Calculated properties

Calculations on FeAsO3 [#12] with r2SCANh yield a theoretical direct gap E_g^dir of 3.39 eV, a D_calc of 3.34 g/cc and a decomposition energy ΔE_d (compound minus competing phases) of 69 meV/atom.
Calculations on Zn3WO6 [Pa-3] with DFT (r2SCAN) yield a bulk modulus B_0 of 122 GPa.
Calculations on Tm3Ni6Al2 [Im-3m] with DFT (r2SCAN) yield an E_f of -0.59 eV atom⁻¹.
Experiment gives GaNiCoMn (F-43m) a saturation moment per atom of 1.117 μB (5 K, SQUID magnetometry). Calculations on GaNiCoMn [#119] with DFT (r2SCAN) yield a net spin moment of 1.34 μ_B/atom.
Calculations on NbBa2O4 [#139] with r2SCAN+rVV10 yield an E_f of -3.09 eV atom⁻¹.
With r2SCAN+rVV10, we obtain for TlBH4 [#216] an E_f of -0.07 eV atom⁻¹.
With DFT (r2SCAN), we obtain for GaCo2Ge [#225] a G-modulus of 57 GPa and an elastic modulus (E) of 154 GPa.
With r2SCAN+rVV10, we obtain for defect chalcopyrite Al2ZnSe4 a G-modulus of 28 GPa and an elastic modulus (E) of 71 GPa.
With r2SCAN+rVV10, we obtain for the (101) surface of P4O6 [P21/m] a γ_surf of 0.11 J m-2.
With r2SCAN+rVV10, we obtain for K2Nd18Te21 [C2/m] a D_calc of 6.42 g/cc, a decomposition energy ΔE_d (compound minus competing phases) of 19 meV/atom and a total density of states (TDOS) at E_F of 0.46 per eV per atom.
With r2SCAN+D4, we obtain for the (101) surface of LiSbS2 [Pnma] a γ_surf of 0.39 J m-2.
With r2SCAN+rVV10, we obtain for AlHI2 [#4] a G-modulus of 5 GPa and an elastic modulus (E) of 12 GPa.
Calculations on CdUO4 [Cmmm] with DFT (r2SCAN) yield a bulk modulus B_0 of 133 GPa.
With r2SCAN+rVV10, we obtain for neutral V(Te) in MoW2Te6 [#8] (Te-rich conditions) a ΔE_f of 2.78 eV.
With DFT (r2SCAN), we obtain for AlZr3Si5 [#63] a bulk modulus B_0 of 127 GPa.
Calculations on Be2GeSiP4 [#82] with DFT (r2SCAN) yield a G-modulus of 73 GPa and an elastic modulus (E) of 175 GPa.
With DFT (r2SCAN), we obtain for Al2AsP [#156] a V/N of 21.6 Å3/atom.
Calculations on S on As's site in CdZnGe2As4 [I-4] with a hydrogen-like model (on r2SCAN's band mass) (remark: a hydrogen-like estimate) yield a HSE06-calculated depth ΔE of the deepest defect level from the closer of E_c and E_v of 0.00 eV and a S donor level below the conduction band minimum (HSE06) of 0.00 eV.
With r2SCAN+rVV10, we obtain for Mo3N5 [#63] a V/N of 11.9 Å3/atom.
With DFT (r2SCAN), we obtain for Pt2Na6O [#225] a bulk modulus B_0 of 26 GPa.
Calculations on Al2In2Si11C11O6 [#156] with hybrid DFT (HSE06) yield a theoretical direct gap E_g^dir of 2.99 eV and a theoretical band-gap energy (incl. SOC) of 2.52 eV.
Calculations on La2Pd2Bi [P4/mbm] with DFT (r2SCAN) yield a G-modulus of 20 GPa and an elastic modulus (E) of 55 GPa.
Calculations on Bi2Se2S [#166] with DFT (r2SCAN) yield a theoretical direct gap E_g^dir of 0.82 eV.
Experimentally, NbBiO4 (phase not stated) has a density of 7.297 g/cm³ (from XRD lattice parameters). Calculations on NbBiO4 [#13] with DFT (r2SCAN) yield a D_calc of 7.66 g/cc, a decomposition energy ΔE_d (compound minus competing phases) of 17 meV/atom and a cohesion energy of 5.63 eV atom⁻¹.
With DFT (r2SCAN), we obtain for a (1 0 1) slab of Sn3Be2Se3S3Cl4 [#2] a γ_surf of 0.13 J m-2.
Calculations on Ca2Hg5Cd5O10(OH)2Cl2 [R3m] with HSE06+D3 yield an E_f of -1.15 eV atom⁻¹.
Calculations on a (0 1 0) slab of ThTe3 [#63] with r2SCAN+D4 yield a γ_surf of 0.16 J m-2.
With r2SCAN+rVV10, we obtain for La9BaAs8SeS [#47] a net spin moment of 0.00 μ_B/atom.
With r2SCAN+rVV10, averaged at 300 K, we obtain for InGa2AlO6 [Pna21] an average effective mass of holes of 11.12 mₑ.
Calculations on Mg6Ti2N [P-3m1] with DFT (r2SCAN) yield a net spin moment of 0.00 μ_B/atom.
Calculations on Nb6Mg3O11 [#164] with DFT (r2SCAN) yield a theoretical bandgap of 0.50 eV.
Calculations on La2WN4 [Aea2] with DFT (r2SCAN) yield a V/N of 14.6 Å3/atom.